DFT results

| Compound | Space group | System | expt. | Method | Volume [Å3/atom] |
|---|---|---|---|---|---|
| tetragonal Al4PAs3 | P-4m2 | ε_biax = +1% in the (001) plane | - | GFN1-xTB (tight binding) | 21.7 |
| monoclinic YSn | P21/m | - | - | LDA | 25.7 |
| rhombohedral InGa3P2As2 | R3m | - | - | PET-OMat-S (machine-learned potential) | 23.7 |
| orthorhombic InGa2P2Sb | Imm2 | ε_[010] = -2.25%, uniaxial | - | PET-OMAD-S (machine-learned potential) | 24.1 |
| ZrMnCoGe | F-43m | - | - | HISS | 13.3 |
| tetragonal Cu3BiS4 | I-42m | - | - | r²SCAN+SOC | 20.2 |
| hexagonal LiIBr2 | P63/mmc | ε_[1-100] = +1%, uniaxial | - | r2SCAN | 31.7 |
| rhombohedral Sr6Ca2N4Se | R3m | ε_biax = +0.8% in the (0001) plane | - | HSE06 | 27.0 |
| monoclinic SrSb3 | C2/m | - | - | PBEsol | 32.2 |
| 1T-NbSe2 | - | ε_[1-100] = +1.5%, uniaxial | unstrained NbSe2 (P-6m2): volume 22.24 Å³/atom (diffraction) | r²SCAN+D3(BJ) | 22.0 |
| trigonal TlGa4AlSb6 | P3m1 | - | - | PBEsol | 29.9 |
| cubic VWMoRu | F-43m | - | - | PET-OMAD-S (machine-learned potential) | 14.4 |
| pyrite-type OsSe2 | - | - | volume 17.52 Å³/atom (diffraction) | PBEsol | 17.5 |
| cubic MgRuCuSi | F-43m | - | - | SevenNet-0 (machine-learned potential) | 13.2 |
| tetragonal La3ZnGa2 | P4/mmm | - | - | r2SCAN | 26.8 |
| GeSiC2 | P-6m2 | at 4.5 GPa | - | GFN1-xTB (tight binding) | 15.3 |